Simulation summary

FeMnO6Ti2 [R3] by MACE-MPA-0 (machine-learned potential) (remark: not the ground state) → incompressibility 140 GPa
Co4NbTi [F-43m] by SevenNet-l3i5 (machine-learned potential) → incompressibility 197 GPa
face-centered cubic Rh by GFN1-xTB (tight binding) → incompressibility 192 GPa [lab value: bulk modulus 270.4 GPa (300 K)]
Au [Fm-3m] by AM05 → incompressibility 174 GPa [lab value: bulk modulus 167 GPa (fcc, commercial purity)]
AlAs2Ga2Sb [P3m1] by GGA-PBEsol → incompressibility 63 GPa
AlN2Sc [P4/mmm] by GGA-PBE → incompressibility 213 GPa
MnFe2 [C2/m] by MEAM (force field) → incompressibility 147 GPa
AlAu [R-3m] by SevenNet-0 (machine-learned potential) → incompressibility 117 GPa
Al2In3NP4 [R3m] by PET-OMat-S (machine-learned potential) → incompressibility 74 GPa
CaFeO2 [P4/mmm], constrained to the CaCuO2 lattice by CHGNet 0.3.0 (machine-learned potential) → incompressibility 138 GPa
CoGe2Ni3Si2 [Pm] by PET-OMat-S (machine-learned potential) → incompressibility 157 GPa
L12 Ag3Au by revPBE+D3(BJ) → incompressibility 137 GPa
GaPt7 [Fm-3m] by GGA-PBEsol → incompressibility 270 GPa
CNbTa [P3m1] by GGA-PBE → incompressibility 240 GPa
wurtzite CdTe [P63mc] by PET-OMAD-S+D3(BJ) (machine-learned potential) → incompressibility 45 GPa [lab value: CdTe (cubic, F-43m): bulk modulus 42.4 GPa (298 K)]
ClTl [Fm-3m] by PET-OMAD-S (machine-learned potential) → incompressibility 23 GPa [lab value: ClTl (CsCl type, Pm-3m): bulk modulus 24.04 GPa (single crystal, 300 K, adiabatic, ultrasonic pulse)]
ZrSiC2 [P63mc] by PET-OMat-S+D3(BJ) (machine-learned potential) → incompressibility 159 GPa
half-Heusler AsCoZr by GGA-PBE → incompressibility 152 GPa
BNb4O2P [P-3m1] by SevenNet-l3i5 (machine-learned potential) → incompressibility 239 GPa
NiTi2 [Fm-3m] by GGA-PBE → incompressibility 118 GPa
SnTaTe4 [P2/m] by rev-vdW-DF2 → incompressibility 29 GPa
B2CoFe2Mn [Cmm2] by SevenNet-l3i5 (machine-learned potential) → incompressibility 247 GPa
BiH6Li [R-3] by AM05 → incompressibility 10 GPa
NaCl-type CdS by GGA-PBEsol → incompressibility 85 GPa [lab value: CdS (wurtzite, P63mc): bulk modulus 62 GPa (298 K)]
MgO2Zn [P3m1] by BLYP → incompressibility 115 GPa
Co2Fe2NiPt [P4mm] by MACE-MPA-0 (machine-learned potential) → incompressibility 199 GPa
hcp Ir [P63/mmc] by GGA-PBEsol → incompressibility 388 GPa [lab value: Ir (phase not stated): bulk modulus 355 GPa (298 K, isothermal)]
Cu2InGaO4 [P2/m] by MACE-MPA-0+D3(BJ) (machine-learned potential) → incompressibility 135 GPa
CuLiSb [P63mc] by PET-OMAD-S (machine-learned potential) → incompressibility 66 GPa
Al3As2Sb [I-4m2] by GGA-PBE → incompressibility 59 GPa
ZrMo3Si8 [C222] by SevenNet-l3i5 (machine-learned potential) → incompressibility 156 GPa
NSc [Fm-3m], constrained to the TiN lattice by DFT-LDA → incompressibility 451 GPa [lab value: NSc (Fm-3m): bulk modulus 221 GPa (powder, synchrotron XRD in a diamond anvil cell to 53.9 GPa)]